First-principles data

GGA-PBEsol run on ordered Ga0.2Al0.8As (Cm, #8), (010) surface, 6.0-Å-thick slab finished: surface formation energy = 0.84 J/m²
LDA run on ZrPtSi2 (Pmn21, #31), (100) surface, 4.1-Å-thick slab (remark: doubtful: it includes the strain energy of another functional's geometry) finished: surface formation energy = 1.56 J/m²
MACE-MPA-0 (machine-learned potential) run on Ca6SiCO2 (Fm-3m, #225) finished: Debye temperature from elastic constants = 482.5 K
PBE+U run on calcite CaCO3 finished: static relative permittivity = 8.5; vs measured: static permittivity = 8 (calcite, 300 K)
PET-OMAD-S+D3(BJ) (machine-learned potential) run on NbS2Cl2 (C2/m, #12) finished: formation enthalpy = -1.21 eV per atom
GGA-PBE run on ordered Sn0.5Ge0.5 (R-3m, #166), (0001) surface, d_slab = 21.5 Å, hydrogen termination (remark: doubtful: the k-points may have missed a band edge, or a crossing of bands) finished: electron affinity χ = 4.63 eV
GGA-PBEsol run on ordered Sn0.25Ge0.25Si0.5O2 (Imm2, #44) finished: density ρ = 5.572 g/cm³, ⟨d_NN⟩ = 1.805 Å, a-axis length = 6.165 Å, unit-cell parameter b = 6.316 Å, cell length c = 5.748 Å, average distance from Ge to its 6 nearest neighbors = 1.901 Å
r²SCAN+D3(BJ) run on ordered Hf0.5Zr0.5SeTe (P2/m, #10), I incorporated on the Te sublattice, 1 out of 8 finished: density of states N(E) averaged over approximately E_F ± 0.4 eV = 0.279 states/eV per atom
GGA-PBE run on AlIn3O6 (R3) finished: a-axis length = 5.392 Å, cell length c = 14.26 Å
r²SCAN+D3(BJ) run on K4SbP2 (Cmcm, #63) (remark: doubtful: it includes the strain energy of another functional's geometry) finished: excess enthalpy over a mechanical mixture of Cmcm K4Sb3 and Cmcm K4P3 = 48.32 meV atom⁻¹
GLLB-SC run on SnSi5 (Imm2) (remark: doubtful) finished: electron band mass = 0.27 m_e
GGA-PBEsol run on orthorhombic LaScO3, (100) surface, 5.8-Å-thick slab finished: ionization potential (IP) = 5.38 eV
LDA run on ZrSnS2Se2 (Pm, #6), atomically thin sheet, layer count 1 (remark: doubtful: it includes the strain energy of another functional's geometry) finished: formation enthalpy = -0.86 eV per atom
HSE06@PBE run on K2NiF4-type Ba2PbO4, (001) surface, 19.9-Å-thick slab (remark: doubtful: the step to a band edge, which was taken from another method's bands, may not hold here) finished: calculated energy band gap = 2.50 eV; vs measured: bulk Ba2PbO4 (I4/mmm): band gap = 1.45 eV (powder, diffuse reflectance)
LDA run on PtCu2 (I4/mmm) (remark: doubtful: it includes the strain energy of another functional's geometry) finished: formation enthalpy = -0.10 eV per atom
PBE+D3 run on ordered Ge0.5Si0.5O2 (P-421m, #113), (001) surface, 16.7-Å-thick slab (remark: doubtful: it includes the strain energy of another functional's geometry) finished: surface formation energy = 2.60 J/m²
HSE run on zincblende Si0.5Ge0.5, (110) surface, d_slab = 9.9 Å, hydrogen termination finished: ionization potential (IP) = 4.97 eV
PBE+D3 run on Mg4AlSb (R-3m, #166), neutral Sb-on-Mg antisite (10-fold site), 24-atom simulation cell (remark: doubtful) finished: density of states N(E) averaged over approximately E_F ± 0.4 eV = 0.259 states/eV per atom
GGA-PBEsol run on Mo6InAs (Pm-3, #200), Si incorporated on the In sublattice, 1 out of 4 finished: energy of substitution = -2.08 eV
MACE-MPA-0 (machine-learned potential) run on GeSiN2O (P21, #4), (001) surface, 9.7-Å-thick slab finished: surface formation energy = 1.41 J/m²
GGA-PBE run on B3N2As (Imm2, #44), (100) surface, 7.1-Å-thick slab finished: surface formation energy = 0.26 J/m²
vdW-DF-cx run on ordered Mg0.8Zn0.2S (C2/m, #12), (100) surface, 15.9-Å-thick slab (remark: doubtful: it includes the strain energy of another functional's geometry) finished: surface formation energy = 1.52 J/m²
PET-MAD-S 1.6 (machine-learned potential) run on Mg5Al2 (C2/m, #12) finished: average volume per atom = 21.1 Å^3/atom
PBE+D2 run on CuAl6 (C2/m, #12) finished: density of states N(E) averaged over approximately E_F ± 0.2 eV = 0.376 states/eV per atom
rigid-ion Morse (force field) run on ordered Mg0.5Zn0.5O (R3m, #160), (11-20) surface, 4.9-Å-thick slab finished: surface formation energy = 1.29 J/m²
LDA run on ordered MoS1.5Se0.5 (P3m1, #156), neutral F in an interstitial position, 24-atom host supercell, chemical potentials taken from the elemental phases finished: defect formation energy = -0.98 eV
r²SCAN run on TiHfCN (R3m, #160), neutral Ti vacancy, 28-atom host supercell, chemical potentials taken from the elemental phases finished: defect formation energy = 5.41 eV
GGA-PBE run on ordered Sn0.25Si0.25Ge0.5 (R3m, #160), Ga incorporated on the Si sublattice, 1 out of 7 finished: a-axis length = 4.162 Å, cell length c = 20.67 Å, ⟨d_NN⟩ (dopant site, 4-fold coordination) = 2.519 Å, relative variation of the volume per atom = -0.010 %
HSE06@PBE run on ordered In0.5Ga0.5N (P3m1, #156), (11-20) surface, 10.1-Å-thick slab finished: ionization potential (IP) = 6.08 eV
WC run on L12 Pd3Au (Pm-3m) finished: average volume per atom = 15.4 Å^3/atom
GGA-PBEsol run on NaLiGa8 (C2/m), (010) surface, 8.4 Å film finished: ⟨d_NN⟩ = 2.634 Å, geometric slab thickness excluding atomic radii = 6.551 Å, shortest interatomic distance d_min = 2.457 Å
PBE+D3(BJ) run on ordered WVS3.5Se0.5 (Pm, #6) finished: a-axis length = 5.488 Å, unit-cell parameter b = 3.165 Å, cell length c = 11.93 Å, angle between the a and c axes of the conventional cell = 90.28 degrees